wakefieldite (O4VY), +3% shear strain between [001] and [100]
functional: HISS+SOC
theoretical E_gap: 5.38 eV
experimental value: unstrained O4VY (I41/amd): optical gap = 3.7 eV (powder, 295 K, inflection point of the photoluminescence excitation edge)

TiTaNb2 in F-43m
functional: PET-OMat-S (machine-learned potential)
enthalpy of formation: 0.04 eV per atom

FeGaPb in F-43m
functional: GGA-PBEsol
remark: not the ground state
Debye temperature from elastic wave velocities: 210.3 K

BrCl3HgK2 in Cm
functional: r²SCAN
average distance between each Cl atom and its closest neighbour: 2.761 Å
average distance between each Br atom and its closest neighbour: 2.571 Å

Ni2RhY in C2/m
functional: r²SCAN
density of electronic states g(E) within roughly 0.4 eV on either side of the Fermi level: 0.755 states/eV per atom
DOS spin polarization near E_F: -45.26 %
frequency of the highest optical mode at Γ in the computed cell: 234.4 cm^-1
highest spin moment of any atom: 0.538 μ_B

Sc2ZnZr3 in P4/mmm
functional: BEEF-vdW
volume: 22.0 Å^3/atom

Sr8RuRh3 in Pm-3m
functional: GGA-PBEsol
Poisson's ratio (Voigt–Reuss–Hill average): 0.332
longitudinal wave speed c_L in a polycrystal: 3.260 km/s
transverse wave speed c_T in a polycrystalline solid: 1.635 km/s
Debye temperature from elastic wave velocities: 174.1 K

3R-MoSSe in R3m, -0.75% biaxial strain in the (0001) plane
functional: r2SCAN+D3(BJ)
unit cell dimension a: 3.213 Å
c-axis lattice parameter: 19.00 Å
mass density: 6.072 g/cm^3
average nearest-neighbor distance ⟨d_NN⟩: 2.440 Å
minimum first-shell coordination distance d_min of Se: 2.516 Å
maximum distance from Se to its first-shell neighbors: 2.516 Å

C4Ge7Sn in P3m1
functional: r2SCAN+rVV10
theoretical E_gap: 0.00 eV

K2Se4TlV in I-42m
functional: PET-OMat-S+D3(BJ) (machine-learned potential)
lowest zone-centre optic mode frequency (negative when imaginary): 40.13 cm^-1

NiSn in P63/mmc
functional: optB86b-vdW
enthalpy of formation: -0.29 eV per atom
experimental value: NiSn (phase not stated): formation enthalpy = -62.7 kJ/mol, or -0.325 eV/atom (298 K)

zinc-blende HgTe, +0.5% biaxial strain in the (110) plane
functional: r2SCAN+D3(BJ)+SOC
volume: 34.7 Å^3/atom
experimental value: unstrained HgTe (F-43m): volume = 33.85 Å³/atom (diffraction)

K2SSe in P63mc
functional: HSE
theoretical E_g^dir: 2.151 eV

AgCr2O8Sc in I-4m2
functional: GGA-PBEsol
CBM effective mass: 1.29 m0

In3N8Sc5 in R-3m
functional: GGA-PBEsol
lowest zone-centre optic mode frequency (negative when imaginary): 61.02 cm^-1
direction-averaged optical dielectric constant: 9.409
κ_l,avg (300 K): 10.28 W/mK
κ_L,c(300 K): 8.165 W/mK
mean κ_lat of the monoisotopic crystal at T = 300 K: 10.29 W/mK
zero-frequency electronic refractive index (directional average): 3.067

Na2PbGeS4 in I-42m
functional: HSE
mass density: 3.870 g/cm^3
average nearest-neighbor distance ⟨d_NN⟩: 2.446 Å
unit cell dimension a: 7.284 Å
c-axis lattice parameter: 7.343 Å
average distance d_avg from Na to the 4 nearest atoms: 2.743 Å

S2Si3TeY6 in C2/m
functional: HSE
enthalpy of formation: -1.45 eV per atom

Ge2La2Se in R-3m, at 8 GPa
functional: r²SCAN
remark: without LO-TO splitting
highest-frequency Γ mode without LO–TO splitting: 217 cm^-1

OTaTi3 in Pm-3m
functional: vdW-DF-cx
enthalpy of formation: -1.19 eV per atom

PbS4Sr3 in P4/mmm
functional: HSE
volume: 27.3 Å^3/atom

GeSn7 in Cm, at 2 GPa
functional: r²SCAN
maximum distance from Ge to its first-shell neighbors: 2.688 Å
relative volume change: -3.961 %

InMg2Ni3 in R-3m
functional: PET-OMat-S (machine-learned potential)
elastic stiffness c44: 45.57 GPa
Poisson's ratio (Voigt–Reuss–Hill average): 0.307
longitudinal wave speed c_L in a polycrystal: 5.111 km/s
transverse wave speed c_T in a polycrystalline solid: 2.698 km/s
Debye temperature from elastic wave velocities: 361.0 K

SrGa2Bi in P4/mmm, on the lattice of SrSn2Bi
functional: PET-MAD-S 1.6 (machine-learned potential)
remark: without LO-TO splitting
highest-frequency Γ mode without LO–TO splitting: 127 cm^-1

Be4O3S in P-43m
functional: RPA@r2SCAN
energy of mixing ΔE_mix (reference states: BeS and BeO, both in space group F-43m): 291.9 meV per atom

rhombohedral BiFeO3 in R3c, -1% biaxial strain in the (10-10) plane
functional: GGA-PBEsol
net spin moment: 0.00 μB/atom
experimental value: BiFeO3 (perovskite): saturation moment per atom = 0.01 μB (in a saturating field, 5 K, weak ferromagnetism of canted antiferromagnet, epitaxial film, SQUID magnetometry)

Pt3In4 in R-3m
functional: HSE
density of electronic states g(E) within roughly 0.2 eV on either side of the Fermi level: 0.314 states/eV per atom

K2SSb2Se3 in P1
functional: DFT-LDA
CBM effective mass: 0.30 m0

MgScGe2 in P4/mmm
functional: HISS
remark: without LO-TO splitting
highest-frequency Γ mode without LO–TO splitting: 279 cm^-1

InSbO3 in Pna21
functional: SevenNet-l3i5 (machine-learned potential)
Debye temperature from elastic wave velocities: 237.7 K

LaSi4Sr in I-4m2
functional: GGA-PBEsol
enthalpy of formation: -0.59 eV per atom

GeRhSi2Sr in I4mm
functional: PET-OMat-S (machine-learned potential)
volume: 19.1 Å^3/atom

IO2PbSb in I4mm
functional: B3PW91
theoretical E_g^dir: 2.853 eV
experimental value: IO2PbSb (alloy, I4/mmm): band gap = 2.48 eV (UV/Vis diffuse reflectance)